Crystal & Space group & Theory & Remark & E$_f$ [eV/atom] & observed \\
\hline
Hf2CTe & R-3m & PET-MAD-S 1.6 (machine-learned potential) & - & -0.93 & - \\
rhombohedral Ga$_4$Al$_2$BAs$_7$ & R3m & LDA & doubtful: it includes the strain energy of another functional's geometry & -0.22 & - \\
tetragonal ZrTiNi$_2$Ge$_4$ & P4mm & LDA & - & -0.56 & - \\
monoclinic CsTlSe & C2/m & rMS-RPBEl & - & -0.75 & - \\
rhombohedral CsK$_2$InCl$_6$ & R3 & LDA & - & -1.96 & - \\
VCu2 & Immm & PET-OMat-S (machine-learned potential) & - & 0.12 & - \\
orthorhombic PbGeS$_2$ & Amm2 & SCAN+rVV10 & - & -0.41 & - \\
BaLaPd6Au4 & Immm & r²SCAN & - & -0.60 & - \\
orthorhombic Pt$_4$SiGe$_3$ & Pmm2 & r²SCAN & - & 0.35 & - \\
Sr2Rh & Fm-3m & GGA-PBEsol & - & -0.06 & - \\
tetragonal MgWRh$_2$ & P4/mmm & TM & - & -0.29 & - \\
trigonal InGa$_5$P$_6$ & P31m & SCAN+rVV10 & - & -0.41 & - \\
tetragonal Ga$_4$Sn$_2$TeS & I$\bar{4}$ & LDA & doubtful: it includes the strain energy of another functional's geometry & -0.17 & - \\
rhombohedral Al$_7$P$_2$As$_5$ & R3m & PET-OMAD-S (machine-learned potential) & - & -0.46 & - \\
CaZnTe2 & P-31m & TM & - & -0.80 & - \\
CaCoRuGe2 & I-4m2 & r²SCAN & - & -0.47 & - \\
Cr2Ge2STe3 & R3m & LDA & doubtful: it includes the strain energy of another functional's geometry & 0.01 & - \\
chalcopyrite CuInS2 & I-42d & r²SCAN & doubtful: it includes the strain energy of another functional's geometry & -0.65 & formation enthalpy = -221.7 kJ/mol \\
rhombohedral ZnCd$_3$Te$_3$Se & R3m & LDA & doubtful: it includes the strain energy of another functional's geometry & -0.38 & - \\
orthorhombic PbSiO$_4$ & P222$_1$ & HSE & - & -1.69 & - \\
tetragonal lutetium tantalate (LuTaO$_4$) & I$\bar{4}$m2 & r²SCAN & - & -3.45 & - \\
tetragonal CsZnTlCl$_4$ & I4mm & HSE & - & -1.46 & - \\
SrGe3Si & I4mm & PET-MAD-S 1.6 (machine-learned potential) & - & -0.12 & - \\
rhombohedral RbKBaSrI$_6$ & R3 & r²SCAN+D4 & doubtful: it includes the strain energy of another functional's geometry & -2.08 & - \\
trigonal MgYAg$_2$Si$_2$ & P$\bar{3}$m1 & r²SCAN & - & -0.34 & - \\
W2NbSb & P42/mmc & r²SCAN & - & 0.18 & - \\
tetragonal Hf$_2$Co & I4/mcm & LDA & doubtful: it includes the strain energy of another functional's geometry & -0.33 & - \\
orthorhombic CdIn$_2$GeSb$_2$As$_2$ & Fmm2 & r²SCAN & - & -0.17 & - \\
monoclinic Sr$_2$Sn$_4$TeS$_5$ & C2 & GGA-PBEsol & - & -0.96 & - \\
cubic Rh$_2$Sb & Fm$\bar{3}$m & OFR2 & - & -0.30 & - \\
TiMoCN & P-3m1 & HSE & doubtful: it includes the strain energy of another functional's geometry & -0.72 & - \\
trigonal Sn$_4$Pb$_2$SeTe$_5$ & P3m1 & r²SCAN & - & -0.37 & - \\